First-principles data

With HSE06 hybrid DFT, we obtain for MgY3N (Pm-3m) a calculated energy band gap of 0.00 eV.

Calculations on tetragonal CHf3N3Zr (I4mm) with r2SCAN meta-GGA yield a formation energy per atom of -1.76 eV per atom.

Calculations on cubic AuMgSc2 (Fm-3m) with HSE06 hybrid DFT yield a formation energy per atom of -0.46 eV per atom.

With optB88-vdW+U, we obtain for BaHfV2O8 (P-3m1) an average electron effective mass of 1.22 m_0.

Calculations on tetragonal lanthanum orthoniobate (I4_1/a) (+1.6% biaxial strain in the (001) plane) with optB86b-vdW yield a mean atomic volume of 14.3 Å^3/atom. Measurements on unstrained LaNbO4 (C2/c) find a volume of 13.95 Å³/atom (diffraction).

With PBE0, we obtain for tetragonal GeIn2N4Zn (I-42m) a calculated minimum direct energy gap of 2.273 eV.

With PET-MAD-S 1.6+D3(BJ) (machine-learned potential), we obtain for RbAuS2 (P4/mbm) a G_H of 16.79 GPa, an aggregate Young's modulus Y (VRH) of 42.74 GPa, an elastic constant C11 of 46.18 GPa, an elastic constant C12 of 13.86 GPa, an elastic constant C13 of 15.32 GPa and an elastic constant C33 of 128.0 GPa.

With SCAN, we obtain for trigonal AlCuNiZr (P-3m1) (remark: doubtful: it includes the strain energy of another functional's geometry) a formation energy per atom of -0.61 eV per atom.

Calculations on Ag2CuAl (P4mm) with PET-MAD-S 1.6 (machine-learned potential) (remark: doubtful: it relaxed to a cell whose proportions differ from the given one's by over 8%; without LO-TO splitting) yield a maximum zone-center phonon frequency (no LO-TO splitting) of 266 cm-1.

Calculations on Ruddlesden-Popper distrontium titanate (I4/mmm) (+3% shear strain between [100] and [001]) with r2SCAN meta-GGA yield an energy difference ΔE with respect to the unstrained lattice of 2.780 meV per atom and a shearing stress (τ) of 2.182 GPa.

Calculations on orthorhombic La4O4STe (Cmmm) with r2SCAN meta-GGA yield an orientationally averaged effective hole mass (harmonic average) of 0.706 m_0, a maximum zone-centre phonon frequency ω_max of the modelled cell of 537.9 cm-1 and a La2O2Te–La2O2S mixing energy (I4/mmm endmembers as reference) of 19.93 meV per atom.

Calculations on rhombohedral Ca2Mg3Zn (R-3m) with DFT (PBEsol) (remark: without LO-TO splitting) yield a maximum zone-center phonon frequency (no LO-TO splitting) of 304 cm-1.

With HSE06 hybrid DFT, we obtain for Ba2NiSeO6 (Fm-3m) (remark: not the ground state) a formation energy per atom of -1.75 eV per atom.

Calculations on orthorhombic Al2HfTa (Cmmm) (on the lattice of TiTaAl2) with BEEF-vdW yield a mean density of states in a window of roughly ±0.2 eV centred on E_F of 0.532 states/eV per atom, an average v_F of 5.234 10⁵ m/s, a polarization-averaged intraband plasma energy of 5.808 eV and an orientationally averaged ρλ figure of merit of 9.643 10⁻¹⁶ Ω m².

With DFT (PBEsol), we obtain for monoclinic Ge5N8Si (Cc) a calculated energy band gap of 2.69 eV.

With DFT (PBEsol), we obtain for tetragonal C2GePb2Sn (I-4m2) a lowest q = 0 optical phonon frequency ν_opt (minus sign if imaginary) of 38.04 cm-1.